Simulation summary

DFT (PBE) predicts that Mn$_{6}$O (#162) (+1.5% uniaxial deformation along [0001], cell otherwise fixed) has a D(E) averaged from about 0.2 eV below to about 0.2 eV above E$_{F}$ of 1.192 states/eV per atom.
DFT (PBE) predicts that Fe (iron) (#139) has a cell volume per atom of 11 Å³ per atom. As measured, Fe (Im-3m) has a volume of 11.70 Å³/atom (8 K, diffraction).
DFT-LDA predicts that BiSb$_{3}$SeTe$_{5}$ (#8) (remark: doubtful: it includes the strain energy of another functional's geometry) has a ΔH$_{f}$ of -0.2 eV per atom.
PET-OMat-S (machine-learned potential) gives Fe$_{4}$C (#221) a Hill-averaged shear modulus G$_{H}$ of 47.19 GPa, a polycrystalline Young's modulus (Hill) of 131.3 GPa, an elastic stiffness c11 of 314.1 GPa, an elastic stiffness c12 of 143.6 GPa, an elastic stiffness c44 of 31.06 GPa and a ν (Hill average) of 0.391.
PET-MAD-S 1.6 (machine-learned potential) predicts that ordered Mg$_{0.5}$Zn$_{0.5}$Se (#156) (-1.6% (0001) biaxial strain) has a cell volume per atom of 24 Å³ per atom.
DFT (PBE) predicts that Sm$_{3}$VSb$_{5}$ (#193) has a ΔH$_{f}$ of -0.8 eV per atom.
PBE+U gives monoclinic SrLaMn₃O₇ (P2₁, #4) a ΔH$_{f}$ of -2.6 eV per atom.
MACE-MPA-0 (machine-learned potential) predicts that HfZrSi$_{2}$S$_{8}$ (#119) has a cell volume per atom of 21 Å³ per atom.
rev-vdW-DF2 predicts that AuFeOS (#160) (+2.4% (0001) biaxial strain) has a unit-cell parameter a of 2.933 Å, a cell parameter along the c axis of 24.27 Å, a D$_{calc}$ of 8.288 g/cm3, a mean distance to the closest neighbouring atom of 2.264 Å, a minimum first-shell distance around Fe of 1.942 Å and a first-shell Fe bond distance (max.) of 1.942 Å.
DFT (PBE) gives FeBN$_{2}$ (#187) a D(E) averaged from about 0.2 eV below to about 0.2 eV above E$_{F}$ of 0.436 states/eV per atom and a mean Fermi speed of 3.140 10⁵ m/s.
DFT-LDA gives NaAgCuF$_{4}$ (#7) ([010]–[001] shear strain: +6.75%) (remark: doubtful) an average electron effective mass of 2.69 m0.
DFT (PBEsol) predicts that PtCuAl (#156) has a ΔH$_{f}$ of -0.3 eV per atom.
DFT (PBE) gives SnGe$_{6}$SeTe$_{6}$ (#8) a ΔH$_{f}$ of -0.1 eV per atom.
DFT (PBEsol) gives Ti$_{2}$Pt$_{2}$GeSi (#115) (remark: doubtful) a direction-averaged optical dielectric constant of 18.55 and an orientationally averaged refractive index in the long-wavelength limit of 4.307.
DFT (PBE) gives Cr6AgGe4 (R-3m) a largest single-site spin moment (m$_{max}$) of 0.000 Bohr magnetons.
DFT (PBE) predicts that SnSi$_{2}$ (#225) (remark: doubtful: it includes the strain energy of another functional's geometry) has a total energy with respect to the P-3m1 structure of 548.5 meV atom⁻¹.
DFT (PBE) gives NbMoRu$_{6}$ (#123) (+3% (001) biaxial strain) a calculated E$_{gap}$ of 0.0 eV.
PET-MAD-S 1.6+D3(BJ) (machine-learned potential) predicts that HfSnCl$_{8}$ (#3) (uniaxially strained by -1.5% along [100]) has a cell volume per atom of 27 Å³ per atom.
optB88-vdW gives RuSi$_{2}$ (#225) a D(E) averaged from about 0.2 eV below to about 0.2 eV above E$_{F}$ of 0.777 states/eV per atom and a mean Fermi speed of 5.346 10⁵ m/s.
rev-vdW-DF2 gives PbGeCO (P3m1) a ΔH$_{f}$ of -0.1 eV per atom.
DFT-LDA gives ordered TiS$_{1.5}$Se$_{0.5}$ (#156) (-0.8% (0001) biaxial strain) a D(E) averaged from about 0.2 eV below to about 0.2 eV above E$_{F}$ of 0.276 states/eV per atom.
PET-OMat-S (machine-learned potential) gives Cs$_{2}$PdC$_{2}$ (#164) (at 0.5 GPa) a cell volume per atom of 30 Å³ per atom. Experimentally, Cs2PdC2 (P-3m1) at ambient pressure has a volume of 29.02 Å³/atom (diffraction).
DFT-LDA gives InGaNSb (#156) (remark: doubtful) a mean Fermi speed of 3.998 10⁵ m/s.
PET-OMAD-S (machine-learned potential) predicts that KSbO$_{3}$ (potassium metaantimonate) (#62) (+1.2% (100) biaxial strain) (remark: doubtful) has an E$_{strain}$ of 3.490 meV atom⁻¹ and a half-trace of the in-plane stress tensor (compression negative) of 3.597 GPa.